Calculated properties

1. SrPbSn2O6 (I-42m): HSE06@PBE calculated band gap 2.42 eV
2. calcium wolframate (CaWO4) (I4_1/a), -2% biaxial strain in the (001) plane: HSE06@PBE calculated band gap 5.84 eV
3. zinc monosulfide (ZnS) (P3m1): GLLB-SC calculated band gap 3.48 eV [experiment: ZnS (β, F-43m): band gap = 3.54 eV (300 K)]
4. WMoN2 (P6_3/mmc), +0.75% biaxial strain in the (0001) plane: DFT (PBEsol) calculated band gap 0.00 eV
5. Sc2InGaO6 (Cm): DFT (PBE) calculated band gap 3.20 eV
6. In4Ga2P3Sb3 (P3m1): HSE06 hybrid DFT calculated band gap 0.00 eV
7. anatase-type zirconium(IV) oxide (I4_1/amd): GW (G0W0 from PBE) calculated band gap 5.68 eV [experiment: ZrO2 (phase not stated): band gap = 5.8 eV]
8. rutile titanium(IV) oxide: GW (G0W0 from PBE) calculated band gap 3.16 eV [experiment: band gap = 3.1 eV (rutile, nominal reported gap)]
9. defect stannite zinc gallium sulfide: PBE+D4 calculated band gap 1.94 eV
10. MgSnS2 (P-6m2): B3LYP calculated band gap 0.81 eV
11. L12 triiron aluminide: WC calculated band gap 0.00 eV [experiment: Fe3Al (Fm-3m): band gap = 0 eV (metallic, no gap)]
12. PbAl2S4 (Cccm), -2% biaxial strain in the (001) plane: DFT (PBEsol) calculated band gap 2.55 eV
13. WSiC2 (R3m): DFT-LDA calculated band gap 0.00 eV
14. wolframite-type scandium orthotantalate, +1.6% biaxial strain in the (100) plane, other dimensions held: DFT (PBEsol) calculated band gap 3.99 eV
15. aluminium arsenide (AlAs), +1.5% biaxial strain in the (001) plane: r2SCAN meta-GGA calculated band gap 1.65 eV [experiment: unstrained AlAs (F-43m): band gap = 2.16 eV]
16. Pt2Se3Te (P3m1): optB86b-vdW calculated band gap 0.00 eV
17. LaTaSe4 (Cmc2_1), at 1 GPa: r2SCAN meta-GGA calculated band gap 0.24 eV
18. MoNbCo6 (P-6m2): DFT (PBEsol) calculated band gap 0.00 eV
19. Ta2Hf3Si (P63/mmc): MS2 calculated band gap 0.00 eV
20. Ge3Si5 (P3m1), -1.5% biaxial strain in the (0001) plane: HSE06 hybrid DFT calculated band gap 0.92 eV
21. Hf2ZrS6 (R-3), +2.25% biaxial strain in the (0001) plane: GW (G0W0 from PBEsol) calculated band gap 1.74 eV
22. MgY2S4 (P-6m2): DFT (PBE) calculated band gap 1.84 eV [experiment: MgY2S4 (monoclinic): band gap = 2.38 eV]
23. RuCr2Pd (P4/mmm): DFT (PBEsol) calculated band gap 0.00 eV
24. bismuth tellurium chloride (BiTeCl) (P6_3mc): r2SCAN+rVV10 calculated band gap 1.50 eV [experiment: band gap = 0.7 eV (polar hexagonal layered, optical spectroscopy)]